r2SCAN + spin-orbit coupling run on FePt2 in Cmcm finished: orbital moments (spins along b, Fe) = 0.068 μB, orbital moments (spins along a, Fe) = 0.070 μB
r2SCAN run on lead aluminate (PbAl2O4) in Ama2 finished: rms displacement at 298 K (O, a) = 0.110 Å, rms displacement at 298 K (O, b) = 0.103 Å, rms displacement at 298 K (O, c) = 0.088 Å
HSE06 run on Y3Au3Sb4 in I-43d, O on Sb's site finished: transition level above valence band (+1/0) = 0.44 eV, transition level below conduction band (+1/0) = 0.53 eV, transition level above valence band (0/-1) = 0.60 eV, transition level below conduction band (0/-1) = 0.37 eV, transition level above valence band (-1/-2) = 0.79 eV, transition level below conduction band (-1/-2) = 0.18 eV
GW (G0W0 from r2SCAN) run on BaLa2Ti3O10 in Cmcm finished: calculated least direct gap = 3.81 eV, calculated band gap with spin-orbit coupling = 3.75 eV, calculated least direct gap with spin-orbit coupling = 3.77 eV; vs experiment: BaLa2Ti3O10 (C222): band gap = 3.33 eV (powder, diffuse reflectance)
r2SCAN+U+rVV10 run on Tl2NiI2Cl2 in Fmmm finished: mean electron effective mass = 47.00 m_e
r2SCAN run on AgBiMo2O8 in I-4 finished: rms displacement at 298 K (O, c) = 0.112 Å, rms displacement at 298 K (O, perpendicular to c) = 0.111 Å
r2SCAN run on LuOsB4 in Pbam, osmium-189 Mössbauer spectra finished: quadrupole coupling (Os) = 4.53 mm/s, field gradient Vzz (Os) = 6.36 ×10²¹ V/m², field gradient's asymmetry (Os) = 0.63
r2SCAN + spin-orbit coupling run on Sr2Sb2O2Te3 in C2/m (remark: The undoped crystal's own electrons and holes change the coefficient by 10 μV/K or more up to 10¹⁹ per cm³ at 600 K and up to 10¹⁹ at 900 K, and the second set's often at heavier doping and lower temperature too. Those values hang on the gap, and on giving electrons and holes the same relaxation time. r2SCAN usually makes a gap too narrow. HSE06 gives these bands a gap of 0.53 eV) finished: undoped Seebeck coefficient (second, 900 K) = 37 μV/K